{"formula": "ordered Si0.5Ge0.5", "sg": "P3m1", "case": "-1.5% uniaxial strain along [1-100], other dimensions held", "xc": "DFT (PBE)", "remark": "without LO-TO splitting", "top zone-centre optical mode [cm⁻¹]": 467, "lab value": "Si0.5Ge0.5 (diamond-type random alloy, Fd-3m): highest zone-centre phonon = 490 cm⁻¹ (film, 300 K, Raman scattering)"}